Crystal; Symmetry; Case; Theory; Result; measured
rhombohedral C1 Ge1 Sn2; R3m; -; PBEsol; "mass per unit volume 6.141 g cm⁻³; mean NN distance 2.316 Å; unit-cell edge length a 3.899 Å; c-axis length 19.84 Å; mean radius of the first coordination shell around the tin site 2.297 Å"; -
Co2GeSi; P21/c; -; PBE; "mass per unit volume 7.274 g cm⁻³; mean NN distance 2.298 Å; unit-cell edge length a 6.269 Å; length of lattice vector b 6.006 Å; c-axis length 5.301 Å; ∠(a, c) of the conventional cell 90.04 degrees"; -
tetragonal ordered Sn1.5Ge0.5C; I-4m2; -; LDA; "mass per unit volume 6.588 g cm⁻³; mean NN distance 2.240 Å; unit-cell edge length a 3.264 Å; c-axis length 21.43 Å; mean radius of the first coordination shell around the tin site 2.703 Å"; -
tetragonal Al2 Ba1 O6 Sn1; P4/mmm; -; PBEsol; "mass per unit volume 6.322 g cm⁻³; mean NN distance 2.009 Å; unit-cell edge length a 3.799 Å; c-axis length 7.387 Å; average distance from the Sn site to its 12 nearest neighbors 2.560 Å"; -
CsCl-type ZrCu; -; biaxially strained by -0.75% in the (001) plane; r2SCAN; "mass per unit volume 7.467 g cm⁻³; mean NN distance 2.817 Å; minimum first-shell coordination distance d_min of Zr 2.817 Å; maximum first-shell bond length around zirconium 2.817 Å; strain perpendicular to the (001) plane 1.330 %"; unstrained ZrCu (amorphous, metallic glass): density 7.33 g/cm³
rhombohedral Ga1 O3 Sc1; R32; -; r2SCAN; "mass per unit volume 5.023 g cm⁻³; mean NN distance 2.000 Å; unit-cell edge length a 5.165 Å; c-axis length 13.96 Å; average distance from the Ga site to its 6 nearest neighbors 2.027 Å"; -
tetragonal ordered HgTe0.5S0.5; P-4m2; -; PBE; "mass per unit volume 7.330 g cm⁻³; mean NN distance 2.698 Å; unit-cell edge length a 4.484 Å; c-axis length 6.321 Å; average distance from the Hg site to its 4 nearest neighbors 2.746 Å"; -
tetradymite-type Bi2SeTe2; R-3m; -; rev-vdW-DF2; "mass per unit volume 7.626 g cm⁻³; mean NN distance 3.076 Å; unit-cell edge length a 4.329 Å; c-axis length 30.27 Å; average distance from the Bi site to its 6 nearest neighbors 3.088 Å"; density 7.5 g/cm³ (kawazulite), a = 4.284, c = 29.669 Å (X-ray diffraction)
hexagonal As4 Sn3; P63/m; -; r2SCAN; "mass per unit volume 4.732 g cm⁻³; mean NN distance 2.633 Å; unit-cell edge length a 11.17 Å; c-axis length 4.257 Å; average distance from the As site to its 3 nearest neighbors 2.648 Å"; -
orthorhombic Ni6 Pd1 Pt1; Pmm2; -; PBEsol; "mass per unit volume 11.69 g cm⁻³; mean NN distance 2.486 Å; unit-cell edge length a 4.153 Å; length of lattice vector b 5.075 Å; c-axis length 4.405 Å; average distance from the Pd site to its 12 nearest neighbors 2.553 Å"; -
monoclinic Cr1 N6 Nb3 Ti2; Cm; -; PBE; "mass per unit volume 6.987 g cm⁻³; mean NN distance 2.113 Å; unit-cell edge length a 9.682 Å; length of lattice vector b 4.335 Å; c-axis length 6.089 Å; ∠(a, c) of the conventional cell 108.3 degrees"; -
trigonal Ca1 Cd1 O3 Zn1; P3m1; -; PBEsol; "mass per unit volume 4.873 g cm⁻³; mean NN distance 2.084 Å; unit-cell edge length a 3.519 Å; c-axis length 16.89 Å; average distance from the Ca site to its 4 nearest neighbors 2.197 Å"; -
Ni3Sn-type Mg0.75Cd0.25; -; -; PBE; "mass per unit volume 3.529 g cm⁻³; mean NN distance 3.119 Å; unit-cell edge length a 6.292 Å; c-axis length 5.087 Å; average distance from the Mg site to its 12 nearest neighbors 3.137 Å"; a = 6.26, c = 5.07 Å (D0_19, phase below 160 °C)
hexagonal In1 N1 Pb2; P63/mmc; -; PBE; "mass per unit volume 9.372 g cm⁻³; mean NN distance 2.776 Å; unit-cell edge length a 3.513 Å; c-axis length 18.01 Å; average distance from the Pb site to its 3 nearest neighbors 2.530 Å"; -
orthorhombic Ca1 Hf2 O6 Sn1; Amm2; -; r2SCAN; "mass per unit volume 7.312 g cm⁻³; mean NN distance 2.059 Å; unit-cell edge length a 8.123 Å; length of lattice vector b 5.768 Å; c-axis length 5.930 Å; average distance from the Ca site to its 5 nearest neighbors 2.497 Å"; -
Hf5TaC4; P-3m1; -; PBEsol; "mass per unit volume 12.84 g cm⁻³; mean NN distance 2.214 Å; unit-cell edge length a 3.228 Å; c-axis length 16.07 Å; average distance from the Ta site to its 6 nearest neighbors 2.264 Å"; -